Simulation summary

Compound & Space group & System & Method & Remark & Result & lab value \\
\hline
CaAl$_{2}$GeO$_{6}$ & P$\bar{1}$ & - & r2SCAN & - & G-modulus 78 GPa; Young's modulus E 198 GPa & - \\
Ba$_{24}$Mo$_{7}$SeO$_{48}$ & P$\bar{1}$ & - & r2SCANh & - & E$_{form}$ -2.70 eV per atom & - \\
Y$_{2}$Cu$_{5}$Be$_{2}$Al$_{3}$ & C2/m & - & HSEsol & - & total magnetic moment per atom 0.00 μB/atom & - \\
SrLaPSe & P4/mmm & - & HSE06 & - & volume 28.9 Å3/atom & - \\
BeThN$_{2}$ & P2$_{1}$/c & - & r2SCAN & - & volumetric mass density 9.06 g/cc; energy above the lowest-energy combination of other phases 98 meV atom⁻¹; cohesive energy 6.31 eV per atom & BeThN2 (hexagonal): density = 9.464 g/cm³ (X-ray density) \\
CaLa$_{2}$PdO$_{6}$ & P2$_{1}$/c & - & r2SCAN & - & K$_{0}$ 147 GPa & - \\
Cu$_{2}$Ta$_{4}$O$_{11}$ & C2/c & - & HSE06 & - & calculated E$_{g}$ 2.52 eV & - \\
Li$_{2}$TiGeO$_{5}$ & P4/nmm & - & r2SCAN & - & G-modulus 57 GPa; Young's modulus E 144 GPa & - \\
La$_{7}$Se$_{10}$ & P$\bar{1}$ & - & r2SCAN & - & total magnetic moment per atom 0.00 μB/atom & - \\
Mn$_{2}$Rh$_{3}$Bi (113) & P4/nmm & - & r2SCAN & - & vacuum work function 4.39 eV & - \\
CsPdRh2Te6 & P-31m & (0001) surface, slab: large & r2SCAN & - & energy of adsorption of OH (r²SCAN meta-GGA) 0.46 eV; energy of adsorption of OOH (r²SCAN meta-GGA) 3.63 eV; r2SCAN adsorption energy difference (OH minus OOH) -3.17 eV & - \\
chalcopyrite ZnSnAs$_{2}$ & I$\bar{4}$2d & - & HSE06 & - & calculated E$_{g}$ 0.69 eV & band gap = 0.7 eV (polycrystal, thermal gap from Arrhenius slope of high-temperature conductivity) \\
Na2BaGeTe4 & I-42m & (110) surface & r2SCAN+rVV10 & - & valence band maximum below the vacuum level 4.31 eV & - \\
KBaScPoO$_{6}$ & R$\bar{3}$m & - & r2SCAN & - & volumetric mass density 5.72 g/cc; energy above the lowest-energy combination of other phases 60 meV atom⁻¹; cohesive energy 4.84 eV per atom & - \\
YOCl (001) & Pmmn & - & r2SCAN & - & valence band maximum below the vacuum level 8.61 eV & - \\
Fe3As & P63/mmc & - & r2SCAN & - & E$_{form}$ -0.02 eV per atom & - \\
LiDyO$_{2}$ (10$\bar{1}$4) & R$\bar{3}$m & against: CdTe & HSE06, as a correction to r2SCAN+rVV10 & the crystal distorts in a learned potential; 4f levels left out & IP (HSE06) 5.67 eV; EA (HSE06) -0.23 eV & - \\
LaY3Ge3 & R3c & - & r2SCAN & - & G-modulus 40 GPa; Young's modulus E 99 GPa & - \\
LaNi$_{2}$Zn$_{3}$ & Amm2 & - & r2SCAN & - & G-modulus 32 GPa; Young's modulus E 87 GPa & - \\
La$_{3}$As$_{2}$Cl$_{2}$ & R$\bar{3}$m & - & r2SCAN+D4 & - & E$_{form}$ -2.20 eV per atom & - \\
Mg$_{3}$MoO$_{6}$ & R3 & - & r2SCAN & - & volume expansion upon Li insertion 3.9 %; V$_{avg}$ for Li intercalation 1.46 V; average binding energy E$_{b}$ of Li inserted into the lattice voids 1.46 eV; number of Li atoms inserted per formula unit 1; decomposition energy after filling with lithium (negative if stable) 126 meV atom⁻¹ & - \\
Hf$_{26}$Ta$_{4}$Mo$_{2}$C$_{19}$N$_{13}$ & P4/mmm & - & r2SCAN & - & G-modulus 186 GPa; Young's modulus E 454 GPa & - \\
Pb2SbF7 & Fmm2 & - & r2SCAN & - & E$_{form}$ -2.53 eV per atom & - \\
A-Nd$_{2}$O$_{3}$ & - & - & PBEsol & - & f-electron excitation energy to the unoccupied bands in the Hubbard-I approximation 6.0 eV & - \\
TaW2Ge & P4/nmm & (001) surface & the study of adsorption in HSE06 (starting from r2SCAN's structures) & - & H adsorption energy (HSE06) 0.07 eV & - \\
Ti$_{2}$PSe$_{2}$ (0001) & P6$_{3}$mc & another termination & r2SCAN & - & specific surface energy 0.06 J m-2 & - \\
CdZn$_{2}$BeTe$_{4}$ (102) & I$\bar{4}$2m & slab: large & the study of adsorption in HSE06 (starting from r2SCAN+rVV10's structures) & - & CO adsorption energy (HSE06) -0.63 eV & - \\
La6Cu5Sb8 & I-4 & elements: metals & r2SCAN & - & minimum anti-site pair energy 2.42 eV & - \\
CaPd$_{2}$Ga$_{2}$ (101) & Fddd & - & r2SCAN & - & vacuum work function 3.82 eV & - \\
GdBiO$_{3}$ & P4$_{2}$/m & - & r2SCAN & - & E$_{form}$ -2.49 eV per atom & - \\
TaMo$_{2}$O$_{6}$ & P4$_{2}$/mnm & - & r2SCAN & - & largest atom-resolved magnetic moment 1.00 Bohr magnetons; μ_0M_s 0.00 T; energy by which FM order is favored over the best competing order -86 meV per magnetic atom & - \\
Cs1 F1 O5 Ta2 & I$\bar{4}$m2, #119 & - & r2SCAN & - & volumetric mass density 6.75 g/cc; energy above the lowest-energy combination of other phases -23 meV atom⁻¹; cohesive energy 6.65 eV per atom & - \\